Simulation summary

bcc W, -3% (001) biaxial strain, out-of-plane dimension fixed; PBEsol; phonon-limited in-plane resistivity ρab at 300 K 4.131 uOhm cm; c-axis electron-phonon resistivity at 300 K 4.332 uOhm cm; EPC constant λ 0.298; conduction-electron mean free path at 300 K 18.50 nm [measured: unstrained W (Im-3m): resistivity = 5.51 μΩ cm (293 K, wire), electron–phonon coupling constant = 0.28 (bulk value); unstrained W (body-centered cubic, Im-3m): resistivity = 5.5 μΩ cm]
cubic Na3SbSe4 in I-43m, cubic, under biaxial strain of +1% in the (001) plane; revPBE; E_strained − E_unstrained 0.520 meV/atom; ⟨σ∥⟩ (tension positive) 0.275 GPa
Zn2SSe in P3m1, trigonal, under biaxial strain of -0.8% in the (0001) plane; SevenNet-0 (machine-learned potential); volume 21.7 Å^3/atom
WC-type ZrTe; r2SCAN; volume 24.3 Å^3/atom [measured: volume = 23.68 Å³/atom (diffraction)]
Cd4TeS3 in Cm, monoclinic; PBE+D3 (remark: doubtful: it includes the strain energy of another functional's geometry); ΔH_mix relative to CdS (P63mc) and CdTe (P63mc) 34.81 meV/atom
KF in Fm-3m, at 9 GPa; GW (G₀W₀@PBE); theoretical Eg^dir 10.83 eV [measured: KF (NaCl structure, Fm-3m) at ambient pressure: band gap = 10.72 eV]
LiI in Fm-3m, at 0.5 GPa; PBE0@PBE; theoretical electronic band gap 6.02 eV [measured: LiI (Fm-3m) at ambient pressure: band gap = 5.9 eV]
Mg3P2 in P-3m1, trigonal; PET-OMat-S (machine-learned potential); Hill-averaged shear modulus GH 26.45 GPa; polycrystalline Young's modulus (Hill) 69.43 GPa; elastic tensor component C11 115.7 GPa; elastic tensor component C12 51.95 GPa; elastic tensor component C13 33.00 GPa; elastic tensor component C33 95.14 GPa
CuAu-ordered GaAlN2; HSE06@PBE; theoretical electronic band gap 4.18 eV
GeSiC2 in R3m, rhombohedral, under biaxial strain of +2.4% in the (0001) plane; GFN1-xTB (tight binding); average electron effective mass 0.36 m_0
WRu2Al in Fm-3m, cubic; r2SCAN; volume 14.1 Å^3/atom
half-Heusler HfNiSn in F-43m, +3.6% biaxial strain in the (001) plane, other dimensions held; HSE06; theoretical electronic band gap 0.27 eV [measured: HfNiSn (half-Heusler, F-43m): band gap = 0.22 eV (approximate, undoped)]
InPd2Sb in P-6m2, hexagonal; optB88-vdW; DOS near EF (about ±0.2 eV) 0.571 states/eV per atom; avg. Fermi velocity vF 6.479 10⁵ m/s
hexagonal close-packed Zn, under biaxial strain of +4.5% in the (11-20) plane; PW91; DOS near EF (about ±0.2 eV) 0.237 states/eV per atom; avg. Fermi velocity vF 12.95 10⁵ m/s; direction-averaged Drude plasma frequency 9.090 eV; orientation-averaged ρλ product 8.823 10⁻¹⁶ Ω m² [measured: unstrained Zn (P63/mmc): plasma energy = 10.01 eV]
GaScN2 in R-3m, rhombohedral, in the unit cell of GaAlN2; PBEsol; theoretical Eg^dir 0.876 eV
BeCdSSe in P3m1, trigonal, under biaxial strain of -2.25% in the (0001) plane; GLLB-SC; harmonic average of the effective mass of holes over crystal directions 0.436 m_0